Sn3SiO8 (Cmmm)
functional: PBE
lattice constant a: 6.607 Å
lattice constant b: 6.622 Å
lattice constant c: 6.229 Å
density: 6.242 g/cm³
mean distance to the nearest neighbour: 1.928 Å

ordered ZnS0.5Se0.5 (P3m1), +0.8% biaxial strain in the (0001) plane
functional: r2SCAN
mean electron mass: 0.16 m_e

Li4GeSiTe6 (Cm)
functional: PBE
volume: 31 Å³/atom

BiFeO3 (R3c)
functional: MACE-MPA-0 (machine-learned potential)
remark: not the ground state
volume: 13 Å³/atom
experiment: volume 12.48 Å³/atom (diffraction)

V4Ta2HfN7 (C2/m)
functional: PBE
volume: 10 Å³/atom

SiC11 (P-6m2)
functional: GFN1-xTB (tight binding)
remark: without LO-TO splitting
top optical phonon: 2183 cm-1

AlZnScO4 (R3m)
functional: PBE
remark: doubtful: it includes the strain energy of another functional's geometry
energy of formation: -2.7 eV/atom

ordered Na0.25Rb0.75H (Pmmm), +1% uniaxial strain along [010], other dimensions held
functional: r2SCAN
computed band gap: 2.8 eV

rock salt ZrN
functional: PBE
bulk modulus: 250 GPa
experiment: bulk modulus 248 GPa

AgZrS2 (R3m), on the lattice of LiZrS2
functional: PBEsol
density of states within about 0.2 eV of the Fermi level: 0.369 states/eV per atom
mean Fermi velocity: 4.961 10⁵ m/s

VTiO4 (P21/c), -2.4% uniaxial strain along [100], other dimensions held
functional: PBE
computed band gap: 0.0 eV

ZnCd2S2Se (Cm)
functional: HSE06@PBE
computed band gap: 2.0 eV

HfWS3Se (P3m1)
functional: r2SCAN+rVV10
density of states within about 0.2 eV of the Fermi level: 0.241 states/eV per atom

spinel Cr2CdS4
functional: LDA (VWN)
net moment: 0.9 μB/atom
experiment: saturation moment per atom 0.793 μB (spinel, single crystal, 4.2 K, vapor transport grown)

RbO4Cl (F-43m), -1.2% biaxial strain in the (001) plane
functional: PBE0@PBE
computed band gap: 7.8 eV

ZnMgGeO4 (Imma)
functional: MACE-MPA-0 (machine-learned potential)
bulk modulus: 145 GPa

δ2-MoN, -2.4% biaxial strain in the (10-10) plane, other dimensions held
functional: PET-OMat-S (machine-learned potential)
energy relative to the unstrained cell: 33.28 meV/atom
mean in-plane stress, positive in tension: -23.39 GPa

Si2GeO6 (C222)
functional: HSE06@PBE
computed band gap: 6.4 eV

Sc2Se2Te, 2D form, -0.75% biaxial strain in its plane
functional: GLLB-SC
mean electron mass: 0.53 m_e

ScSbSeTe2, 2D form
functional: HSE06
remark: doubtful
ionization energy: 6.2 eV

hexagonal MgCsCl3, -4.5% biaxial strain in the (0001) plane
functional: PBE
lowest optical phonon at the zone centre (negative if imaginary): 34.67 cm⁻¹

InCuI3Br (Cm)
functional: optB88-vdW
remark: doubtful: it includes the strain energy of another functional's geometry
energy of formation: -0.7 eV/atom

WZ InP, -2% biaxial strain in the (11-20) plane
functional: HSE06@PBE
computed smallest direct gap: 1.525 eV
experiment: InP (P63mc): band gap 1.42 eV (nanostructure, 300 K, photoluminescence)

ordered PtGe0.5Si0.5 (Pmc21), +2% biaxial strain in the (001) plane
functional: PBEsol
density of states within about 0.2 eV of the Fermi level: 0.283 states/eV per atom